Crystal	Space group	System	observed	Method	Result
Mn$_5$FeNi$_4$	P4/m, no. 83	-	-	r²SCAN	unit-cell parameter a 6.499 Å; c-axis lattice parameter 2.902 Å
In$_2$Al$_2$PSb$_3$	Pm, no. 6	-	-	r²SCAN	unit-cell parameter a 7.562 Å; b lattice parameter 4.368 Å; c-axis lattice parameter 7.620 Å
tetragonal double perovskite Cs$_2$AgAuCl$_6$	-	-	a = 7.39, c = 11.03 Å (K7_6)	r²SCAN	unit-cell parameter a 7.282 Å; c-axis lattice parameter 11.16 Å; density 4.396 g/cc; ⟨d$_{NN}$⟩ 2.622 Å; ⟨d$_{NN}$⟩ for Cl 2.359 Å
Pb$_7$SnS$_8$	I4/mmm, no. 139	-	-	r²SCAN	unit-cell parameter a 8.417 Å; c-axis lattice parameter 11.94 Å
VPtS4	C2/m	-	-	r2SCAN+D3(BJ)	unit-cell parameter a 12.35 Å; b lattice parameter 3.414 Å; c-axis lattice parameter 11.92 Å
Sn$_3$Ge$_7$Si$_2$	P3m1, no. 156	-	-	r²SCAN	unit-cell parameter a 4.115 Å; c-axis lattice parameter 20.64 Å
TiAuZnGa	P-1, no. 2	-	-	r²SCAN	unit-cell parameter a 3.891 Å; b lattice parameter 3.917 Å; c-axis lattice parameter 4.102 Å; density 10.09 g/cc; ⟨d$_{NN}$⟩ 2.760 Å; mean Ga–neighbor distance (12 nearest neighbors) 2.808 Å
NbPd$_9$Ag$_2$	P4/mmm, no. 123	cadmium atom occupying a silver lattice site (Cd$_{\mathrm{Ag}}$), 1 in every 4 substituted	-	r²SCAN	unit-cell parameter a 3.952 Å; c-axis lattice parameter 11.90 Å; average distance from the dopant site to its 12 nearest neighbors 2.825 Å; volumetric strain based on volume per atom 0.445 %
Zn3Ta2O8	C2/c	As substituting for Zn (site 1 of 2), 1 in 6	-	r²SCAN	unit-cell parameter a 9.058 Å; b lattice parameter 8.573 Å; c-axis lattice parameter 9.458 Å; average distance from the dopant site to its 4 nearest neighbors 2.213 Å; volumetric strain based on volume per atom 4.647 %
NiAs-type SnCu	P63/mmc	Pd substituting for Sn, 6.25% Pd	-	r²SCAN	unit-cell parameter a 4.112 Å; c-axis lattice parameter 5.007 Å; average distance from the dopant site to its 6 nearest neighbors 2.668 Å; volumetric strain based on volume per atom -1.379 %
HfV$_2$O$_7$	Pa-3, no. 205	germanium atom occupying an oxygen lattice site (Ge$_{\mathrm{O}}$) (next to 2 V), 1 in every 28 substituted	-	HSE06	unit-cell parameter a 8.885 Å; average distance from the dopant site to its 2 nearest neighbors 2.319 Å; volumetric strain based on volume per atom 0.669 %
Pd3Ag	Cmmm	-	-	r²SCAN	unit-cell parameter a 5.548 Å; b lattice parameter 8.032 Å; c-axis lattice parameter 2.770 Å
Ba2NiTe4O10Cl2	P-1	As substituting for O (site 5 of 5), 1 in 20	-	r²SCAN	unit-cell parameter a 5.528 Å; b lattice parameter 7.864 Å; c-axis lattice parameter 9.337 Å; average distance from the dopant site to its 2 nearest neighbors 2.574 Å; volumetric strain based on volume per atom 4.283 %
Hf3S2SeTe3	-	sheet	-	r²SCAN	unit-cell parameter a 6.662 Å; thickness excluding van der Waals radii 3.309 Å
CaMgAsO4F	C2/c	-	a = 6.683, b = 8.95 Å (X-ray diffraction, on the paper's own axes)	HSE06	unit-cell parameter a 6.723 Å; b lattice parameter 8.949 Å; c-axis lattice parameter 7.119 Å; conventional unit-cell parameter β 113.5 deg
elpasolite Cs$_2$NaUCl$_6$	-	bromine atom occupying a chlorine lattice site (Br$_{\mathrm{Cl}}$), 1 in every 18 substituted	-	GGA-PBEsol	unit-cell parameter a 10.88 Å; average distance from the dopant site to its 2 nearest neighbors 2.818 Å; volumetric strain based on volume per atom 0.919 %
Fe3ZnSb8	P2/m	Sn substituting for Sb (site 2 of 4), 1 in 16	-	GGA-PBEsol	unit-cell parameter a 5.790 Å; b lattice parameter 3.272 Å; c-axis lattice parameter 13.06 Å; average distance from the dopant site to its 3 nearest neighbors 2.594 Å; volumetric strain based on volume per atom -0.018 %
Ga$_7$AlN$_6$As$_2$	P3m1, no. 156	zinc atom occupying a gallium lattice site (Zn$_{\mathrm{Ga}}$) (site 4 of 7), 1 in every 21 substituted	-	r²SCAN	unit-cell parameter a 3.328 Å; c-axis lattice parameter 22.57 Å; avg. dopant–NN distance 1.933 Å; volumetric strain based on volume per atom -0.819 %
CdAt$_2$	C2/m, no. 12	zinc atom occupying a cadmium lattice site (Zn$_{\mathrm{Cd}}$), 1 in every 12 substituted	-	rVV10	unit-cell parameter a 7.635 Å; b lattice parameter 4.409 Å; c-axis lattice parameter 7.486 Å; average distance from the dopant site to its 6 nearest neighbors 3.022 Å; volumetric strain based on volume per atom -0.675 %
Cs$_2$Li$_3$At$_5$	C2/m, no. 12	manganese atom occupying a lithium lattice site (Mn$_{\mathrm{Li}}$) (6-fold site), 1 in every 9 substituted	-	HSE06	unit-cell parameter a 17.30 Å; b lattice parameter 4.901 Å; c-axis lattice parameter 11.36 Å; average distance from the dopant site to its 6 nearest neighbors 3.380 Å; volumetric strain based on volume per atom 1.095 %
Nb$_2$C	P-3m1, no. 164	titanium atom occupying a niobium lattice site (Ti$_{\mathrm{Nb}}$), 1 in every 18 substituted	-	r²SCAN	unit-cell parameter a 3.126 Å; c-axis lattice parameter 4.975 Å; average distance from the dopant site to its 3 nearest neighbors 2.176 Å; volumetric strain based on volume per atom -0.456 %
ScVO4	C2/c	-	-	r²SCAN	unit-cell parameter a 6.875 Å; b lattice parameter 10.63 Å; c-axis lattice parameter 4.863 Å
TaZn$_2$	P6$_3$/mmc, no. 194	indium atom occupying a zinc lattice site (In$_{\mathrm{Zn}}$) (6-fold site), 1 in every 24 substituted	-	r²SCAN	unit-cell parameter a 5.025 Å; c-axis lattice parameter 8.097 Å; average distance from the dopant site to its 6 nearest neighbors 2.614 Å; volumetric strain based on volume per atom 1.444 %
YIrSi$_3$	I4mm, no. 107	germanium atom occupying a silicon lattice site (Ge$_{\mathrm{Si}}$) (5-fold site), 1 in every 15 substituted	-	r²SCAN	unit-cell parameter a 4.184 Å; c-axis lattice parameter 9.809 Å; average distance from the dopant site to its 5 nearest neighbors 2.586 Å; volumetric strain based on volume per atom 0.766 %